DFT results

| Compound | Symmetry | System | Method | Result | experiment |
|---|---|---|---|---|---|
| CuInAl3GaO8 | R3m | -1.5% biaxial strain in the (0001) plane, other dimensions held | PET-MAD-S 1.6 (machine-learned potential) | lowest optical-branch frequency at the BZ center (negative for an imaginary mode) 73.61 1/cm | - |
| Zn5CaAs4 | P-3m1 | - | LDA | average volume per atom 18 Å3/atom | - |
| ordered GaTe0.25Se0.25S0.5 | Cm | -1% equibiaxial strain in (100) | PET-OMAD-S+D3(BJ) (machine-learned potential) | lowest optical-branch frequency at the BZ center (negative for an imaginary mode) 49.49 1/cm | - |
| C40 CrSi2 | P6222 | -0.5% biaxial strain in the (0001) plane | SCAN | theoretical energy gap 0.7 eV | unstrained CrSi2 (P6222): band gap 0.35 eV |
| BeHF | I212121 | - | PET-MAD-S 1.6 (machine-learned potential) | average volume per atom 11 Å3/atom | - |
| columbite-type SnO2 | - | - | HSE06+BSE | n(589 nm) with excitonic effects 2.154 | SnO2 (P42/mnm): refractive index 2 (mean index) |
| Ga5N2As3 | R3m | - | MACE-MPA-0 (machine-learned potential) | lowest optical-branch frequency at the BZ center (negative for an imaginary mode) 42.83 1/cm | - |
| BaGeSb | P-6m2 | using the BaGeAs cell parameters | PBEsol+D3(BJ) | DOS within ~0.2 eV of E_F 0.543 states/eV per atom | - |
| Hf6TeSe3 | Amm2 | - | r2SCAN+D3(BJ) | lowest optical-branch frequency at the BZ center (negative for an imaginary mode) 68.63 1/cm | - |
| RbLiBr2 | Immm | at 3 GPa | r2SCAN+D3(BJ)-ATM | average volume per atom 27 Å3/atom | RbLiBr2 (Cmcm) at ambient pressure: volume 31.56 Å³/atom (diffraction) |
| ordered Sr0.5Ca0.5Ag2S2 | C2/m | - | HSE | theoretical energy gap 1.8 eV | - |
| Y2Sc6C | Fm-3m | on the lattice of Y2Sc6O | LDA | theoretical energy gap 0.0 eV | - |